Formula	Symmetry	Case	experimental value	Method	Remark	Highest Γ-point phonon frequency [cm^-1]
tetragonal HfVO$_{4}$	#109	-	-	PBE	without LO-TO splitting	776
trigonal Ag$_{3}$BrI$_{2}$	#164	-	-	WC	without LO-TO splitting	122
orthorhombic Ti$_{2}$NiSi$_{6}$	#71	-	-	SevenNet-l3i5 (machine-learned potential)	doubtful: it relaxed to a cell whose proportions differ from the given one's by over 8%; without LO-TO splitting	435
NbP	I41md	-1% uniaxial strain along [110]	unstrained NbP (non-centrosymmetric body-centred tetragonal (NbAs type), I41md): highest zone-centre phonon = 389.2 cm⁻¹ (single crystal, 300 K, polarized micro-Raman)	PBEsol	without LO-TO splitting	392
trigonal ordered Ge$_{0.25}$Si$_{0.75}$	#156	-3% (0001) biaxial strain	Ge0.25Si0.75 (diamond-type random alloy, Fd-3m): highest zone-centre phonon = 502 cm⁻¹ (film, 300 K, Raman scattering)	GFN1-xTB (tight binding)	without LO-TO splitting	485
tetragonal ordered Cd$_{0.5}$Hg$_{0.5}$Se	#115	at the lattice parameters of CdHgS$_{2}$	-	PBEsol	without LO-TO splitting	229
Sr2CaF6	Immm	-	-	PBEsol	without LO-TO splitting	346
Ge7Si3	R3m	-	-	GFN1-xTB (tight binding)	without LO-TO splitting	380
tetragonal ZnPb$_{3}$O$_{4}$	#99	+1% strain applied along the [100] axis	-	PBE+D3(BJ)	without LO-TO splitting	489
tetragonal Fe$_{2}$CoPt$_{5}$Ni$_{2}$	#99	-	-	EAM (force field)	without LO-TO splitting	242
rhombohedral ordered Mg$_{0.5}$Zn$_{0.5}$O	#166	+1% strain applied along the [1$\bar{1}$00] axis	-	PET-OMAD-S (machine-learned potential)	without LO-TO splitting	531
monoclinic P$_{3}$Sb	#6	-	-	PBEsol	without LO-TO splitting	383
tetragonal Zn$_{4}$GeSiO$_{8}$	#82	-	-	SevenNet-l3i5 (machine-learned potential)	without LO-TO splitting	850
Y2ScAlO6	P4/mmm	-	-	PBEsol	without LO-TO splitting	844
trigonal NiCuSbAs	#156	-	-	PET-OMat-S (machine-learned potential)	without LO-TO splitting	244
CsLi2Cl3	Cmcm	-	-	PET-MAD-S 1.6 (machine-learned potential)	without LO-TO splitting	501
auricupride (AuCu$_{3}$)	-	+3% axial strain along [001] at fixed cross-section	-	CHGNet 0.3.0 (machine-learned potential)	without LO-TO splitting	162
NiAs-type molybdenum mononitride	-	-3% strain applied along the [1$\bar{1}$00] axis	-	PET-OMAD-S (machine-learned potential)	without LO-TO splitting	646
ZrC	P63/mmc	at 5 GPa	-	r2SCAN	without LO-TO splitting	635
GaAlO3	-	sheet	-	PBEsol	without LO-TO splitting	795
C	-	sheet	-	GFN1-xTB (tight binding)	without LO-TO splitting	1505
orthorhombic ordered Sn$_{0.5}$Si$_{0.5}$O$_{2}$	#65	-1% (001) biaxial strain	-	PBEsol	without LO-TO splitting	848
hexagonal CdBi$_{2}$	#191	-	-	PBE	without LO-TO splitting	77
tetragonal TiW$_{4}$Ru$_{5}$	#123	-	-	PET-OMAD-S (machine-learned potential)	without LO-TO splitting	286